Simulation summary

- tetragonal TaNi2Si2 (I4/mmm), at a pressure of 10 GPa: SevenNet-0 (machine-learned potential) V/N 12.5 Å³/atom
- cubic Ba3CaAu (Pm-3m): DFT-HSE06 calculated bandgap 0.00 eV
- monoclinic K3NaCu2As2 (Pm): DFT-PBEsol (remark: doubtful) static dielectric constant 13.4
- trigonal Sc2AlF9 (P-3m1), -2.4% (0001) biaxial strain, out-of-plane dimension fixed: DFT-r2SCAN strain energy 13.00 meV per atom, mean in-plane normal stress in the tension-positive convention -6.222 GPa
- tetragonal Ti2Co (I4/mmm), at a pressure of 8 GPa: HISS V/N 14.1 Å³/atom [lab value: Ti2Co (Fd-3m) at ambient pressure: volume 12.70 Å³/atom (diffraction)]
- orthorhombic WPdPt (Cmcm), under biaxial strain of +1.2% in the (100) plane: EAM (force field) V/N 16.4 Å³/atom
- orthorhombic CuGeO3 (Pmma), -1.5% strain applied along the [010] axis: rVV10 (remark: not the ground state) lowest ω_opt(Γ) (< 0 if imaginary) 59.20 cm⁻¹
- monoclinic NbP2 (C2/m): DFT-r2SCAN shortest P–X distance (X in the first shell) 2.199 Å, distance from phosphorus to the furthest atom in its first coordination sphere 2.898 Å
- monoclinic MgTe (C2/m): AFQMC cohesive energy per atom 2.974 eV/atom [lab value: MgTe (phase not stated): cohesive energy 2.86 eV per atom (heats of formation)]
- Rb2Li2TeSe (Imma), +2% uniaxial strain along [001]: DFT-r2SCAN lowest ω_opt(Γ) (< 0 if imaginary) 55.28 cm⁻¹, orientationally averaged electronic relative permittivity εr,∞ 3.918, direction-averaged n(0) 1.979
- CdSe (Fm-3m), -1% biaxial strain in the (001) plane: DFT-HSE06 lowest ω_opt(Γ) (< 0 if imaginary) 65.89 cm⁻¹
- hexagonal NiCuAl2 (P-6m2): vdW-DF2 (remark: doubtful: it includes the strain energy of another functional's geometry) formation enthalpy -0.27 eV/atom
- monoclinic Ag2Sc2SSe3 (C2): DFT-PBEsol average electron effective mass 0.89 m_0
- B3N2P (I-4m2): DFT-PBEsol (remark: doubtful) hole eff. mass (directional harmonic avg.) 0.271 m_0
- Mg4IrCu (I422): DFT-r2SCAN density of states N(E) averaged over approximately EF ± 0.4 eV 0.271 states/eV per atom
- In3GaAl2As6 (P3m1): MACE-MPA-0 (machine-learned potential) elastic stiffness c44 20.64 GPa, ν_VRH 0.318, Vickers hardness HV from an empirical formula 3.617 GPa, longitudinal sound velocity vl (polycrystalline) 4.325 km/s, vt (polycrystal) 2.234 km/s, Debye characteristic temperature from elastic data 249.9 K